At the r2SCAN meta-GGA level, tetragonal Ir₅Sn₇ (P-4n2) shows a ΔEf of -0.13 eV/atom.
According to r2SCAN meta-GGA, orthorhombic KZnPO₄ (Pna2₁) has an average volume per atom of 14.5 Å³/atom. Experiment gives KZnPO4 (Pna21) a volume of 15.30 Å³/atom (diffraction).
According to r2SCAN meta-GGA, rhombohedral CrTi₃S₆ (R-3) has a maximum atomic magnetic moment μ_max of 3.04 μ_B, a magnetization of 0.00 T, an absolute value of the spin polarization at EF of 0.00 % and an E(lowest non-FM order) − E(FM) of -48 meV per magnetic atom. When CrTi3S6 (phase not stated) is measured, the saturation moment per atom is 0.073 μB (saturation moment, per intercalated metal atom).
According to r2SCAN+U, Na3Fe(PO4)2 (C2/c) has a ΔEf of -2.40 eV/atom.
According to HSE06 hybrid DFT, monoclinic ZrMo₂O₈ (C2/m) has a theoretical Eg^dir of 4.43 eV and a theoretical band gap with SOC of 4.28 eV.
According to r2SCAN+rVV10, hexagonal CdS has a phonon thermal conductivity κph in the direction where it is highest, from the Boltzmann equation with r2SCAN at 300 K of 10.83 W m⁻¹ K⁻¹.
At the r2SCAN+U level, triclinic FeVMoO₇ (P-1) shows a shear elastic modulus of 25 GPa and a Young's modulus E of 68 GPa.
According to G₀W₀@r2SCAN, Zr5Si3N (P63/mcm) has an inelastic lifetime τ of 2 eV electrons in the G0W0 approximation of 8.1 fs, a G0W0 electron inelastic scattering length at 2 eV of 2.9 nm, a G0W0 electron inelastic scattering length at 5 eV of 0.5 nm, an inelastic lifetime τ of 2 eV holes in the G0W0 approximation of 6.9 fs and a G0W0 hole inelastic mean free path at 2 eV of 1.3 nm.